r²SCAN+U run on VO (C2/m, monoclinic) finished: largest atomic moment = 2.14 μB, magnetisation = 0.00 T, lead of parallel spins over the best other order = -471 meV per magnetic atom
r²SCAN+rVV10 run on Y₆C₂I₇ (C2/m, monoclinic) finished: largest atomic moment = 0.06 μB, magnetisation = 0.02 T, size of the spin polarisation at Fermi level = 4 %
r²SCAN run on Lu₃MgC (Pm3̄m, cubic) finished: largest atomic moment = 0.19 μB, magnetisation = 0.10 T, size of the spin polarisation at Fermi level = 35 %, lead of parallel spins over the best other order = 30 meV per magnetic atom
GGA-PBEsol run on Y₆Co₂B (Immm, orthorhombic) finished: largest atomic moment = 0.69 μB, magnetisation = 0.00 T, size of the spin polarisation at Fermi level = 0.0 %, lead of parallel spins over the best other order = -5 meV per magnetic atom
GGA-PBE run on Gd₄ZnAl (I422, tetragonal) finished: largest atomic moment = 7.40 μB, magnetisation = 2.28 T, size of the spin polarisation at Fermi level = 14 %, lead of parallel spins over the best other order = 42 meV per magnetic atom
r²SCAN+rVV10 run on MgZn₂MnTe₄ (I4̄2m, tetragonal) finished: largest atomic moment = 4.37 μB, magnetisation = 0.00 T, lead of parallel spins over the best other order = -6 meV per magnetic atom
GGA-PBE run on NaCoPO₄ (Pc, monoclinic) finished: largest atomic moment = 2.38 μB, magnetisation = 0.00 T, lead of parallel spins over the best other order = -2 meV per magnetic atom
r²SCAN run on Sr3Cu5O10 (P-1) finished: largest atomic moment = 0.53 μB, magnetisation = 0.00 T, size of the spin polarisation at Fermi level = 0.0 %, lead of parallel spins over the best other order = -7 meV per magnetic atom
r²SCAN+rVV10 run on CeZnPO (R3̄m, rhombohedral) finished: largest atomic moment = 0.89 μB, magnetisation = 0.00 T, lead of parallel spins over the best other order = -5 meV per magnetic atom
r²SCAN run on LuHfN (P3m1, trigonal) finished: largest atomic moment = 0.09 μB, magnetisation = 0.06 T, size of the spin polarisation at Fermi level = 57 %, lead of parallel spins over the best other order = 28 meV per magnetic atom
r²SCAN+U run on SrMn₄O₅ (P1̄, triclinic) finished: largest atomic moment = 4.19 μB, magnetisation = 0.00 T, lead of parallel spins over the best other order = -41 meV per magnetic atom
r²SCAN+U run on RbK₃Mn₃F₁₁ (Amm2, orthorhombic) (remark: the magnetic order is undecided) finished: largest atomic moment = 4.14 μB, magnetisation = 0.00 T, size of the spin polarisation at Fermi level = 0.0 %, lead of parallel spins over the best other order = -7 meV per magnetic atom
r²SCAN run on Ba₂RuO₃(BO₃) (R3m, rhombohedral) finished: largest atomic moment = 1.30 μB, magnetisation = 0.00 T, lead of parallel spins over the best other order = -21 meV per magnetic atom
GGA-PBE run on Zn₂CoO₄ (Imma, orthorhombic) finished: largest atomic moment = 0.53 μB, magnetisation = 0.00 T, size of the spin polarisation at Fermi level = 0.0 %, lead of parallel spins over the best other order = -2 meV per magnetic atom
GGA-PBE run on L12 Fe₃Ge finished: largest atomic moment = 2.20 μB, magnetisation = 1.55 T, size of the spin polarisation at Fermi level = 56 %, lead of parallel spins over the best other order = 115 meV per magnetic atom [observed: ordered moment 2.2 μB (for Fe, magnetization and Mossbauer spectroscopy), saturation moment per atom 1.65 μB (cubic)]
r²SCAN run on VCrAs₂ (P4/mmm, tetragonal) finished: largest atomic moment = 3.13 μB, magnetisation = 0.85 T, size of the spin polarisation at Fermi level = 72 %, lead of parallel spins over the best other order = 81 meV per magnetic atom